Benchmark for C5H3NO3S (Pna21)

Volume: calculated: r²SCAN+rVV10 11.26 Å³/atom | experiment: 11.80 Å³/atom (100 K, diffraction)